First-principles data

Task: estimate the r²SCAN result for Ir2Ga9 (space group Pc, #7).
Answer: lattice parameter along the a axis 6.440 Å, lattice parameter b 6.399 Å and c-axis lattice parameter 8.764 Å
As measured, it has a = 6.433, b = 6.41, c = 8.807 Å (X-ray diffraction, on the paper's own axes).

Task: estimate the r²SCAN result for half-Heusler HfRuSb.
Answer: lattice parameter along the a axis 6.284 Å

Task: estimate the r²SCAN result for Al substituting for Co in Ca2CoC2N2 (space group Ibam) (1 in 4).
Answer: lattice parameter along the a axis 7.298 Å, lattice parameter b 9.747 Å, c-axis lattice parameter 5.022 Å, ⟨dNN⟩ (dopant site, 4-fold coordination) 2.001 Å and change in average atomic volume 2.059 %

Task: estimate the r²SCAN result for Al substituting for Sn in PbSnO3 (space group R-3) (1 in 8).
Answer: lattice parameter along the a axis 5.393 Å, c-axis lattice parameter 20.02 Å, ⟨dNN⟩ (dopant site, 6-fold coordination) 1.931 Å and change in average atomic volume -3.416 %

Task: estimate the PBEsol result for a (10-10)-cut slab of MnNi5 (~7 Å thick ({11-20} of the parent hexagonal lattice)).
Answer: lattice parameter along the a axis 4.023 Å, lattice parameter b 4.283 Å, mean distance to the closest neighbouring atom 2.406 Å and geometric thickness (center to center of the outermost atoms) 6.058 Å

Q: What does r²SCAN give for Ag2HgGeSe3Te (space group Cm, #8)?
A: The lattice parameter along the a axis is 8.636 Å, the lattice parameter b is 8.442 Å and the c-axis lattice parameter is 7.420 Å.

Task: estimate the r2SCAN+D3(BJ) result for Bi_Sn (next to 3 S and 3 Se) in Sn2GeS2Se4 (space group P3m1, #156) (substitution level 1/8).
Answer: lattice parameter along the a axis 3.714 Å, c-axis lattice parameter 18.34 Å, ⟨dNN⟩ (dopant site, 6-fold coordination) 2.748 Å and change in average atomic volume 0.757 %

Task: estimate the r²SCAN result for In_Mg in MgZrPtPd (space group F-43m, #216) (substitution level 1/8).
Answer: lattice parameter along the a axis 6.522 Å, ⟨dNN⟩ (dopant site, 8-fold coordination) 2.868 Å and change in average atomic volume 0.495 %

Task: estimate the r²SCAN result for NiAl7 (space group Fm-3m, #225).
Answer: lattice parameter along the a axis 7.799 Å

Task: estimate the r²SCAN result for MoIrCo2 (space group P4/mmm).
Answer: lattice parameter along the a axis 3.707 Å and c-axis lattice parameter 3.645 Å

Q: What does r²SCAN give for Pt_Rh (next to 6 Lu and 3 Sn) in LuRhSn (space group P31m, #157) (substitution level 1/9)?
A: The lattice parameter along the a axis is 7.571 Å, the c-axis lattice parameter is 3.638 Å, the ⟨dNN⟩ (dopant site, 9-fold coordination) is 2.919 Å and the change in average atomic volume is 0.235 %.

Q: What does r²SCAN give for Zn_Cd (site 2 of 2) in ordered Cd0.75Hg0.25Te (space group Pmm2, #25) (substitution level 1/12)?
A: The lattice parameter along the a axis is 4.621 Å, the lattice parameter b is 9.237 Å, the c-axis lattice parameter is 6.529 Å, the ⟨dNN⟩ (dopant site, 4-fold coordination) is 2.673 Å and the change in average atomic volume is -1.304 %.